crystal  symmetry  case  functional  remark  result  observed
PdCd  Pm3̄m, no. 221  -  TM  -  atomic volume 16.7 Å³/atom  PdCd (P4/mmm): volume 16.64 Å³/atom (diffraction)
TiW₂Sn  Ama2, no. 40  -  revTPSS  doubtful: it includes the strain energy of another functional's geometry  formation energy -0.05 eV atom⁻¹  -
ordered Ba₀.₅Ca₀.₅Se  P6₃/mmc, no. 194  -  HISS  -  theoretical minimum direct band gap 3.736 eV  -
cubic perovskite BaNbO₃  Pm3̄m, no. 221  -  GGA-PBEsol  -  formation energy -2.97 eV atom⁻¹  -
PdNb₂S₆  C2/m, no. 12  -  r2SCAN+rVV10  without LO-TO splitting  highest-frequency Γ mode without LO–TO splitting 394 cm-1  -
AgZnInS3  Cm  -  PET-OMAD-S (machine-learned potential)  -  atomic volume 22.2 Å³/atom  -
NaHgBiF₆  P3, no. 143  -  GGA-PBEsol  -  lattice constant a 6.071 Å; c-axis lattice parameter 3.676 Å; density ρ 7.735 g/cm^3; mean nearest-neighbor separation 2.333 Å  -
ordered CGe₀.₄Si₀.₆  R3m, no. 160  -  GGA-PBEsol  -  electronic DOS in a window of about ±0.2 eV centered on the Fermi energy 0.232 states/eV per atom  -
KNaHgTe₂  I4̄m2, no. 119  -  PET-OMat-S (machine-learned potential)  -  softest optical mode frequency at q = 0 (negative if unstable) 43.42 cm-1  -
ordered K₀.₅Rb₀.₅TlO  Cm, no. 8  -  TPSSh  -  theoretical minimum direct band gap 2.397 eV  -
ordered Cd₀.₅Zn₀.₅Se₀.₅Te₀.₅  P3m1, no. 156  (0001)-plane biaxial strain: -4.5%, cell clamped out of plane  PET-MAD-S 1.6 (machine-learned potential)  -  ΔE vs. the undeformed cell 41.42 meV per atom; average in-plane normal stress (+ tensile, − compressive) -5.673 GPa  -
Rh₂PtCu₃  Pm, no. 6  -  HSE  -  atomic volume 13.1 Å³/atom  -
TiV3CN3  Pm-3m  -  r²SCAN  -  density ρ 5.943 g/cm^3; mean nearest-neighbor separation 2.072 Å; lattice constant a 4.144 Å; avg. NN distance at the V site (6 neighbors) 2.072 Å  -
HfNbIr₄Zn₂  P4/mmm, no. 123  -  GGA-PBEsol  -  formation energy -0.58 eV atom⁻¹  -
AgAu₂PSe₄  I222, no. 23  P = 1.5 GPa  SOGGA  -  atomic volume 21.0 Å³/atom  -
TiMoN  P4/nmm, no. 129  -  r2SCAN+rVV10  -  formation energy -1.24 eV atom⁻¹  -